{"formula": "rhombohedral FeO(OH)", "sg": "R3m", "xc": "r²SCAN", "mean atomic volume [Å³ per atom]": 9.4, "experiment": "FeO(OH) (Cmc21): volume 9.32 Å³/atom (diffraction)"}
{"formula": "rhombohedral Os4GeSi3", "sg": "R3", "xc": "r²SCAN", "mean atomic volume [Å³ per atom]": 13.8}
{"formula": "trigonal MgBe2P2", "sg": "P-3m1", "xc": "r²SCAN", "mean atomic volume [Å³ per atom]": 14.3}
{"formula": "orthorhombic ThGeSe", "sg": "Imm2", "xc": "r²SCAN+rVV10", "mean atomic volume [Å³ per atom]": 24.0}
{"formula": "rhombohedral BiNbHTe", "sg": "R3m", "xc": "GGA-PBE", "mean atomic volume [Å³ per atom]": 22.1}
{"formula": "tetragonal LiSrN", "sg": "P42/mmc", "xc": "HSE06", "mean atomic volume [Å³ per atom]": 17.8}
{"formula": "cubic Ti2RuRh", "sg": "Fm-3m", "xc": "r²SCAN", "mean atomic volume [Å³ per atom]": 14.5}
{"formula": "PbPd(CN)4", "sg": "P2/c", "xc": "r²SCAN+rVV10", "mean atomic volume [Å³ per atom]": 17.5}
{"formula": "rhombohedral Y2CI2", "sg": "R-3m", "xc": "r²SCAN+rVV10", "mean atomic volume [Å³ per atom]": 26.9}
{"formula": "monoclinic RbLuHfO4", "sg": "P2/m", "xc": "r²SCAN", "mean atomic volume [Å³ per atom]": 17.9}
{"formula": "triclinic Th3Si(P2O7)4", "sg": "P1", "xc": "r²SCAN", "mean atomic volume [Å³ per atom]": 14.4}
{"formula": "rhombohedral NiSi4", "sg": "R3m", "xc": "GGA-PBEsol", "mean atomic volume [Å³ per atom]": 15.9}
{"formula": "triclinic TaI3F6", "sg": "P1", "xc": "r²SCAN+D4", "mean atomic volume [Å³ per atom]": 24.9}
{"formula": "monoclinic PbI2", "sg": "C2/m", "xc": "r²SCAN+rVV10", "mean atomic volume [Å³ per atom]": 39.6, "experiment": "PbI2 (R-3m): volume 41.84 Å³/atom (diffraction)"}
{"formula": "tetragonal Ba2SnBrF5", "sg": "P4mm", "xc": "r²SCAN", "mean atomic volume [Å³ per atom]": 20.1}
{"formula": "cubic La3PbH", "sg": "Pm-3m", "xc": "GGA-PBEsol", "mean atomic volume [Å³ per atom]": 25.5}